Calculated properties

PbBiFeTiO₆ in Imm2; r²SCAN+U; magnetic moment 0.00 μB/atom
calcium tellurate in Pbcn; r2SCAN; average volume per atom 13.8 Å3/atom [lab value: CaTeO4 (Pna21): volume 16.87 Å³/atom (293 K, diffraction)]